Computed values

cuprous aluminum chloride (P2/m, #10) by PBE0+D4 → theoretical band gap E_g 4.32 eV [experimental value: CuAlCl4 (P-42c): optical gap 4.3 eV (powder, diffuse reflectance edge)]
Hg4TeSe2S (P-42m), on the lattice of Cd4TeSe2S by PBEsol → mean nearest-neighbour distance 2.607 angstrom, mean Hg-site bond distance (CN = 4) 2.654 angstrom
GaAl4As5 (I-4, #82) by PET-OMAD-S+D3(BJ) (machine-learned potential) (remark: without LO-TO splitting) → maximum zone-center phonon frequency (no LO-TO splitting) 362 cm^-1
Li3PS4 (I-42m) by RPBE+D3 → hole effective mass (harmonic mean over directions) 1.303 m_0
Ge2BiGaTe5 (R3m, #160) by LDA → cell volume per atom 27.6 Å³ per atom
GaAl2P2Sb (Imm2, #44) by PBEsol → density ρ 3.706 g/cm^3, mean nearest-neighbour distance 2.430 angstrom, a-axis length 4.025 angstrom, b lattice parameter 4.029 angstrom, lattice parameter c 16.99 angstrom, mean Sb-site bond distance (CN = 4) 2.594 angstrom
InScO3 (P6_3/mmc, #194) by PW91 → formation energy -2.58 eV atom⁻¹
SnGeO4 (Pmn2_1, #31), -1% strain applied along the [100] axis by PBEsol → largest Sn–ligand distance in the first coordination shell 2.083 angstrom, mean transverse normal strain 0.362 %